First-principles data

Formula  Space group  System  Method  Remark  Calculated energy band gap [eV]  experiment
trigonal Ga₂InPSb₂  P3m1, No. 156  -  DFT-HSE06  -  0.0  -
TbRu2B2  I4/mmm  -1.5% uniaxial strain along [110]  DFT (LDA)  -  0.0  -
trigonal LaZrCo₂Si₂ (lanthanum zirconium cobalt silicide)  P3̄m1, No. 164  -3% (0001) biaxial strain, out-of-plane dimension fixed  HSE12s+SOC  -  0.0  -
ZrNb3S8  P-3m1  -  rev-vdW-DF2  -  0.0  -
monoclinic Pb₃Sn₂CdTe₆ (lead tin cadmium telluride)  C2/m, No. 12  -  MS2  doubtful: the gap is so narrow that the bands may be crossed or inverted  0.1  -
tetragonal indium arsenate  I4₁/amd, No. 141  -  DFT-HSE06  -  3.9  -
rhombohedral ordered In₀.₅Ga₀.₅N  R3̄m, No. 166  -  DFT-HSE06  -  1.7  In0.5Ga0.5N (alloy, wurtzite, P63mc): band gap 1.75 eV (film, 295 K, optical absorption)
cubic silver tetracyanoborate  P4̄3m, No. 215  +2.25% [111] uniaxial strain, lateral dimensions fixed  MVS  -  4.7  -
triclinic AlCu₂InS₃Se  P1, No. 1  -  HISS  -  2.6  -
rhombohedral Cd₂Fe₃Si (cadmium iron silicide)  R3̄m, No. 166  under biaxial strain of +2.4% in the (0001) plane  DFT-r2SCAN  -  0.0  -
tetragonal RbKCa₂P₂ (rubidium potassium calcium phosphide)  P4mm, No. 99  -  rSCAN  -  2.0  -
RbKHgTe  F-43m  -  DFT (LDA)  -  1.7  -
orthorhombic Ti-Ru compound TiRu₇  Fmm2, No. 42  -  DFT-HSE06  -  0.0  -
rhombohedral BrGeSr  R3̄m, No. 166  -  HISS  -  0.4  -
In5P4Sb  Cm  +3% uniaxial strain along [100]  DFT-HSE06  -  0.5  -
delta-gallium oxide  -  -  DFT (LDA)  -  2.5  Ga2O3 (monoclinic, C2/m): band gap 4.9 eV